Lu5Cr3O12 (P1) | r²SCAN+U | volume per atom 12.3 Å³/atom
VReCl6 (P-31m) | HSE06 | volume per atom 31.4 Å³/atom
monoclinic LaBiOS<sub>2</sub> | r²SCAN+rVV10 | volume per atom 22.9 Å³/atom
Pa<sub>2</sub>C<sub>2</sub>Te (P-3m1) | r2SCAN | volume per atom 20.5 Å³/atom
Rb<sub>2</sub>Te<sub>2</sub> (Pbam) | r²SCAN+rVV10 | volume per atom 38.6 Å³/atom
cadmium(II) selenide (Cmcm) | r²SCAN+rVV10 | volume per atom 24.7 Å³/atom; vs experimental value: CdSe (P63mc): volume 28.05 Å³/atom (diffraction)
GdTh2O5F (P-3m1) | r2SCAN | volume per atom 14.4 Å³/atom
CaI2 (P42/m) | r2SCAN | volume per atom 59.0 Å³/atom
Lu<sub>3</sub>YTeSe<sub>5</sub> (P1) | optB86b-vdW | volume per atom 27.9 Å³/atom
LiSbS<sub>2</sub> (Pna2<sub>1</sub>) | r2SCAN | volume per atom 21.9 Å³/atom
H<sub>3</sub>B<sub>7</sub>O<sub>9</sub> (R3) | PBE | volume per atom 27.4 Å³/atom
RhPd<sub>2</sub>H<sub>5</sub> (I-4m2) | r2SCAN | volume per atom 7.6 Å³/atom
ordered MnSe<sub>0.5</sub>S<sub>0.5</sub> (P-6m2) | r2SCAN | volume per atom 18.4 Å³/atom
KTlF<sub>4</sub> (P-6) | r2SCAN | volume per atom 13.6 Å³/atom
Sr<sub>2</sub>LaTaO<sub>6</sub> (I4/m) | r2SCAN | volume per atom 15.2 Å³/atom
copper magnesium tin sulfide (Pm) | r2SCAN | volume per atom 18.6 Å³/atom
CaMn2N2 (P-3m1) | r2SCAN | volume per atom 12.6 Å³/atom
AgTe (Pbca) | PBE | volume per atom 28.2 Å³/atom; vs experimental value: AgTe (Pnma): volume 25.74 Å³/atom (diffraction)
Y2Ir7 (R-3m) | r2SCAN | volume per atom 17.4 Å³/atom
ZnMnVO4 (Imma) | r²SCAN+U | volume per atom 10.9 Å³/atom
A15 Mo<sub>3</sub>Pt | r2SCAN | volume per atom 15.5 Å³/atom; vs experimental value: volume 15.50 Å³/atom (diffraction)
BaCa6Cu (Cmcm) | PBE | volume per atom 40.2 Å³/atom
TlCrCl3 (I4/mcm) | r²SCAN+U | volume per atom 24.9 Å³/atom
La<sub>2</sub>ReO<sub>6</sub> (I4/mmm) | PBE | volume per atom 14.1 Å³/atom
AgGaSe2 (R-3m) | PBE | volume per atom 20.8 Å³/atom; vs experimental value: AgGaSe2 (I-42d): volume 24.42 Å³/atom (diffraction)
scheelite-type UGeO<sub>4</sub> | r²SCAN+U | volume per atom 12.2 Å³/atom; vs experimental value: volume 12.09 Å³/atom (diffraction)
Sc<sub>3</sub>FeC<sub>4</sub> (Immm) | PBE | volume per atom 11.2 Å³/atom; vs experimental value: volume 11.16 Å³/atom (293 K, diffraction)
RbAu<sub>2</sub>SbP<sub>2</sub> (C2/c) | r²SCAN+rVV10 | volume per atom 24.7 Å³/atom
Nd<sub>2</sub>Mg<sub>2</sub>Ru (I4/mmm) | PBE | volume per atom 25.6 Å³/atom
FeRuAl<sub>2</sub> (Fm-3m) | LDA | volume per atom 12.1 Å³/atom
Te2I (Pmmm) | r²SCAN+rVV10 | volume per atom 34.9 Å³/atom; vs experimental value: Te2I (Pnma): volume 35.98 Å³/atom (diffraction)
AgCoF3 (Imma) | r2SCAN | volume per atom 12.4 Å³/atom